Simulation summary

PET-MAD-S 1.6 (machine-learned potential) predicts that Al5AsC3 (P6_3mc, no. 186) has a C44 of 55.35 GPa.

MACE-MPA-0 (machine-learned potential) gives BiGaO4 (P3_121, no. 152) a C44 of 1.94 GPa, a VRH Poisson's ratio of 0.405, an isotropic aggregate VP of 2.307 km s⁻¹, a shear sound speed (polycrystalline) of 0.923 km s⁻¹ and a θD^el of 122.3 K.

rev-vdW-DF2 gives L12 Ga3Lu a C44 of 39.65 GPa, a VRH Poisson's ratio of 0.268, an isotropic aggregate VP of 3.757 km s⁻¹, a shear sound speed (polycrystalline) of 2.116 km s⁻¹ and a θD^el of 266.1 K. In experiments on Ga3Lu (Pm-3m), the Debye temperature is 187 K (AuCu3 type, single crystal, Bloch-Grüneisen fit to resistivity).

PBEsol gives tetragonal lead titanium oxide a C44 of 56.54 GPa, a shear sound speed (polycrystalline) of 2.418 km s⁻¹ and a θD^el of 343.9 K. Experiment gives it a C44 of 69 GPa (tetragonal) and a Debye temperature of 337 K (polycrystal, calorimetric, specific heat).

GFN1-xTB (tight binding) gives Pb4Se5Sn (I4/mmm, no. 139) a C44 of 15.86 GPa, a VRH Poisson's ratio of 0.295, an isotropic aggregate VP of 4.249 km s⁻¹, a shear sound speed (polycrystalline) of 2.290 km s⁻¹ and a θD^el of 259.5 K.

MACE-MPA-0 (machine-learned potential) predicts that Li5ZrNAs2 (P4/mmm) has a C44 of 39.65 GPa.

PET-OMat-S (machine-learned potential) gives AsB2Sb (P-4m2, no. 115) (on the lattice of B2SbP) a C44 of 125.7 GPa, a VRH Poisson's ratio of 0.223, an isotropic aggregate VP of 6.898 km s⁻¹, a shear sound speed (polycrystalline) of 4.117 km s⁻¹ and a θD^el of 552.5 K.

PET-MAD-S 1.6 (machine-learned potential) predicts that AsBrMg2 (R3m, no. 160) has a C44 of 10.04 GPa, a VRH Poisson's ratio of 0.314, an isotropic aggregate VP of 3.978 km s⁻¹, a shear sound speed (polycrystalline) of 2.073 km s⁻¹ and a θD^el of 225.5 K.

SevenNet-l3i5 (machine-learned potential) predicts that ZrSiC2 (R3m) (remark: doubtful: the cell is unstable against strain in DFT) has a C44 of 27.25 GPa, a VRH Poisson's ratio of 0.348, an isotropic aggregate VP of 7.149 km s⁻¹, a shear sound speed (polycrystalline) of 3.450 km s⁻¹ and a θD^el of 480.1 K.

EAM (force field) gives Ni3Pd (P-3m1) a C44 of 42.45 GPa.

MACE-MPA-0 (machine-learned potential) predicts that Hf4ZrC4N (R3m) has a C44 of 197.9 GPa, a VRH Poisson's ratio of 0.218, an isotropic aggregate VP of 6.831 km s⁻¹, a shear sound speed (polycrystalline) of 4.101 km s⁻¹ and a θD^el of 582.3 K.

PET-MAD-S 1.6 (machine-learned potential) predicts that AsGaInSb (R3m, no. 160) has a C44 of 24.86 GPa, a VRH Poisson's ratio of 0.270, a Vickers hardness HV from an empirical formula of 4.216 GPa, an isotropic aggregate VP of 4.007 km s⁻¹, a shear sound speed (polycrystalline) of 2.248 km s⁻¹ and a θD^el of 243.4 K.